Calculated properties

rhombohedral NdAuS<sub>2</sub>(11-23) surface (R-3m) / r2SCAN+rVV10 / E<sub>surf</sub>: 0.62 J/m^2
rhombohedral Hf<sub>2</sub>NbWC<sub>4</sub> (R-3m) / r2SCAN / crystallographic density D<sub>x</sub>: 12.32 g/cc / formation energy with respect to competing phases: 25 meV per atom / cohesive energy per atom: 7.93 eV/atom / electronic density of states at the Fermi level N(E<sub>F</sub>): 0.21 per eV per atom
trigonal CaGaAlSi (P-3m1) / r2SCAN / modulus of rigidity (G): 40 GPa / E: 98 GPa
triclinic Na<sub>14</sub>Cd<sub>3</sub>Sb<sub>4</sub>O<sub>20</sub> (P1) / r2SCAN / modulus of rigidity (G): 42 GPa / E: 108 GPa
monoclinic Be<sub>2</sub>Sn<sub>2</sub>AsP<sub>3</sub> (C2) / r2SCAN / computed band gap: 1.07 eV
rhombohedral CuHf<sub>2</sub>N<sub>3</sub> (R-3m) / r2SCAN / magnetization M: 0.00 Bohr magnetons per atom
hexagonal Os<sub>3</sub>B<sub>4</sub> (P6<sub>3</sub>/mmc), Cu in dilute solid solution / r2SCAN / dissolution energy of copper: 1.90 eV / Cu solution enthalpy at saturation: 1.90 eV / relaxation volume of the Cu solute: -1.1 Å^3 / excess of the dissolution enthalpy at saturation over its element-referenced value: 0.00 eV
Be2GeCN4 (I-4), (100) surface / r2SCAN / E<sub>surf</sub>: 2.88 J/m^2
rhombohedral CuNb<sub>3</sub>F<sub>18</sub> (R-3) / r2SCAN+rVV10 / modulus of rigidity (G): 16 GPa / E: 38 GPa
orthorhombic La<sub>2</sub>ZrO<sub>5</sub>(101) surface (Pnma) / r2SCAN / ionization potential: 5.21 eV
AlIrCl6 (Fdd2) / r2SCAN+rVV10 / computed band gap: 2.57 eV
orthorhombic Mg<sub>2</sub>Pd<sub>5</sub>Te (Pbam) / r2SCAN / computed band gap: 0.00 eV
tetragonal TiZnAl<sub>2</sub> (P4/mmm) / revTPSS / E<sub>form</sub>: -0.40 eV/atom [observed: TiZnAl2 (alloy, Pm-3m): formation enthalpy = -140 kJ/mol (300 K, direct drop calorimetry)]
full-Heusler Co<sub>2</sub>FeAl, Cu in dilute solid solution / r2SCAN / dissolution energy of copper: 0.04 eV / Cu solution enthalpy at saturation: 0.10 eV / relaxation volume of the Cu solute: 5.0 Å^3 / excess of the dissolution enthalpy at saturation over its element-referenced value: 0.06 eV
orthorhombic yttrium oxytungstate(120) surface (P2<sub>1</sub>2<sub>1</sub>2<sub>1</sub>) / HSE06, as a correction to r2SCAN+rVV10 (remark: about 0.3 eV less on a face of like energy) / IP (HSE06): 7.84 eV / HSE06 electron affinity: 2.83 eV
rhombohedral TlIn<sub>5</sub>Hf<sub>2</sub>(BO<sub>3</sub>)<sub>8</sub> (R-3) / r2SCAN / computed minimum vertical gap between the valence and conduction bands: 3.18 eV
orthorhombic tellurium dioxide (Pbcn) / r2SCAN+rVV10 / volume per atom: 15.1 Å3/atom [observed: TeO2 (P41212): volume = 14.66 Å³/atom (diffraction)]
rhombohedral Ce<sub>2</sub>Y<sub>2</sub>UO<sub>10</sub>(0001) surface (R-3m) / r2SCAN / E<sub>surf</sub>: 0.87 J/m^2
MgAl4GeN6 (P21) / HSE06 / computed band gap: 4.77 eV
orthorhombic barium ruthenate (Pna2<sub>1</sub>) / r2SCAN+U / bulk modulus K: 69 GPa
beta-tellurium trioxide / HSE06 / computed band gap: 2.93 eV [observed: band gap = 3.25 eV (VF3-type rhombohedral (phase I, beta-TeO3), powder)]
tetragonal Mg<sub>2</sub>TlSn<sub>2</sub>As<sub>5</sub> (P-4) / HSE06 / computed band gap: 0.67 eV
orthorhombic GaSnF<sub>7</sub> (Imma), Ag<sub>i</sub> / r2SCAN / relaxation volume Ω<sub>rel</sub> of an interstitial silver atom: 45.1 Å^3 / change in the cell's net magnetic moment due to a single silver interstitial: 0.00 μ_B
tetragonal Mn<sub>4</sub>VN<sub>5</sub> (I4/m) / r2SCAN / bulk modulus K: 229 GPa